First-principles data

Calculations on PbZnCl6 (C2) with HSE06 yield a calculated minimum direct band gap of 2.82 eV.
With HSE06, we obtain for zinc-blende ZnS a calculated minimum direct band gap of 3.43 eV. When ZnS (F-43m) is measured, the band gap is 3.67 eV (zinc-blende, 298 K, direct, optical absorption).
With HSE06, we obtain for ZnO (No. 129) a calculated minimum direct band gap of 2.28 eV. Experimentally, ZnO (P63mc) has a band gap of 3.2 eV (bulk).
Calculations on double perovskite NaBa$_{2}$IO$_{6}$ with HSE06 yield a calculated minimum direct band gap of 4.45 eV.
Calculations on CaPb2O5 (C2/c) with HSE06 yield a calculated minimum direct band gap of 1.78 eV.
Calculations on Tl2Si4O9 (C2) with HSE06 yield a calculated minimum direct band gap of 4.17 eV.
With HSE06+D3, we obtain for Cu4TiS4 (I-42m) a calculated minimum direct band gap of 2.81 eV, a density of 4.75 g cm⁻³ and a formation energy ΔE$_{cp}$ relative to the most competing phases of -34 meV per atom.
Calculations on Sn$_{2}$P$_{2}$Se$_{6}$ (No. 7) with HSE06 yield a calculated minimum direct band gap of 2.15 eV. As measured, Sn2P2Se6 (Pc) has a band gap of 2.0 eV (77 K).
With HSE06, we obtain for layered antiperovskite Na$_{4}$OI$_{2}$ a calculated minimum direct band gap of 3.74 eV.
With HSE06, we obtain for brizziite (NaSbO$_{3}$) a calculated minimum direct band gap of 4.86 eV. As measured, it has a band gap of 3.6 eV (ilmenite).
Calculations on Na3SmBr6 (R-3) with r2SCAN+rVV10 (remark: 4f levels left out) yield a calculated minimum direct band gap of 4.95 eV.
Calculations on Mg(BF4)2 (R-3) with r2SCAN yield a calculated minimum direct band gap of 9.20 eV.
With HSE06, we obtain for BaSb$_{2}$O$_{6}$ (No. 162) a calculated minimum direct band gap of 4.94 eV.
Calculations on cubic CeP$_{2}$O$_{7}$ with HSE06 yield a calculated minimum direct band gap of 3.43 eV.
Calculations on LiBa$_{2}$NpO$_{6}$ (No. 225) with HSE06 yield a calculated minimum direct band gap of 2.95 eV.
With HSE06, we obtain for cubic SrHfO$_{3}$ a calculated minimum direct band gap of 5.65 eV. When SrHfO3 (Pnma) is measured, the band gap is 6.1 eV (film, spectroscopic ellipsometry).